Ga2AlBAs4 (R3m); DFT-HSE06; calculated E_g (direct): 0.803 eV; directionally averaged hole effective mass (harmonic mean): 0.169 m0
Y2Ag2Se3S (Cm), at 4 GPa; HISS; calculated E_g (direct): 2.778 eV
NbN (I41md), +2.4% biaxial strain in the (001) plane; TASK; calculated E_g (direct): 0.774 eV
Al6PAs5 (P-4m2), under an applied pressure of 2 GPa; DFT-HSE06; calculated E_g (direct): 2.076 eV
Na2Bi2O2SSe (P4mm), uniaxial [001] strain of -0.75%; BLYP; calculated E_g (direct): 1.137 eV
In2SeS (Pmn21); DFT-HSE06; calculated E_g (direct): 2.268 eV
NaLi3B2F10 (C2/m), biaxially strained by +0.5% in the (001) plane; evGW0@r²SCAN; calculated E_g (direct): 12.68 eV
Cs2Al2P2S (C2/m), biaxially strained by -2% in the (001) plane; DFT-PBEsol; calculated E_g (direct): 1.908 eV
MgHgZn2S4 (magnesium mercury zinc sulfide) (I-42m), at the lattice parameters of MgHgZn2Se4; AK13; calculated E_g (direct): 2.413 eV
MgBi2Te4 (magnesium bismuth telluride) (R-3m); HSE06+D3; calculated E_g (direct): 1.189 eV
SiSSe (Ima2), +2% (010) biaxial strain, out-of-plane dimension fixed; B1WC; calculated E_g (direct): 3.887 eV
BeGa2SiN4 (I-42m), at the lattice parameters of BeAl2SiN4; DFT (LDA); calculated E_g (direct): 3.856 eV
CsLiTeCl6 (P312), under an applied pressure of 4 GPa; DFT-HSE06; calculated E_g (direct): 3.260 eV
Al3P2As (C222); DFT-HSE06; calculated E_g (direct): 2.183 eV
HfSn3S3Se5 (P3m1); DFT-HSE06; calculated E_g (direct): 1.648 eV
wurtzite boron monophosphide, biaxially strained by +2.25% in the (11-20) plane; DD-r²SCANH; calculated E_g (direct): 3.290 eV; vs experimental value: BP (F-43m): smallest direct gap = 4.25 eV (film, photo- and electroreflectance)